Within AM05, the (110) face of tetragonal Zn4Ag4Au (space group I4/mmm, no. 139) (12.4 Å thick layer) is found to have a density of states within about 0.2 eV of the Fermi level of 0.255 states/eV per atom.

Within optPBE-vdW, Hf4Zr2MnZn5 (space group Cm) (remark: doubtful: it includes the strain energy of another functional's geometry) is found to have a formation energy of -0.22 eV per atom.

Within mBEEF, a neutral missing Al atom (v_Al) (next to 10 Al and 2 Cr) in cubic Al7Cr (space group Fm-3m, no. 225) (Al-rich case, periodic cell with 32 atoms) (remark: doubtful) is found to have a formation energy of 0.99 eV.

The (100) face of tetragonal In5Ni2Zr (space group I4/mmm, no. 139) (10.8 Å thick layer) was studied in LDA, where its density of states within about 0.2 eV of the Fermi level equals 0.559 states/eV per atom.

Within SevenNet-l3i5 (machine-learned potential), hexagonal ZnCoLa (space group P-62m, no. 189) is found to have a bulk modulus of 73 GPa.

When undoped Cu2ZnSnSe4 (tetragonal, I-4) is measured, the band gap is 1.0 eV. Substitutional Na on the Sn site (Na_Sn) in stannite CZTSe (1/4 substitution) was studied in HSE (remark: doubtful: the moment doesn't fit the electron count, so bands are partly filled on this k-mesh), where its calculated widest gap near the Fermi level equals 0.375 eV, its calculated gap between filled and empty levels equals 0.000 eV, its net spin moment of the cell equals 0.750 μB and its largest spin moment on one atom equals 0.044 μB.

Experiment gives GeSe (Pnma) an electron affinity of 4.27 eV (ionisation energy less the band gap). Within r²SCAN+rVV10, a sheet of GeSe (space group R-3m) (1 layer) (remark: doubtful) is found to have an electron affinity of 3.36 eV.

monoclinic Sc4Sb2AsTe (space group P2/m, no. 10) was studied in r²SCAN, where its lattice constant a equals 7.086 Å, its lattice constant b equals 4.075 Å and its lattice constant c equals 7.086 Å.

The (110) face of tetragonal Ni3CoFe (space group I4mm, no. 107) (3.5 Å thick layer) was studied in GGA-PBEsol, where its work function equals 4.90 eV.

Within HSE12s, orthorhombic CuAu5Ca6 (space group Cmmm, no. 65) is found to have a density of states within about 0.4 eV of the Fermi level of 0.582 states/eV per atom.

The (11-20) surface of MoCoNi (space group P3m1) (5.2 Å film) was studied in GGA-PBEsol, where its mean distance to the nearest neighbour equals 2.387 Å, its distance between the film's outermost nuclei equals 3.702 Å and its shortest distance between two atoms equals 2.344 Å.

Within HISS, the (100) face of tetragonal PtCoFe2 (space group I-4m2, no. 119) (7.2 Å thick layer) (remark: doubtful: it includes the strain energy of another functional's geometry) is found to have a surface energy of 1.52 J/m².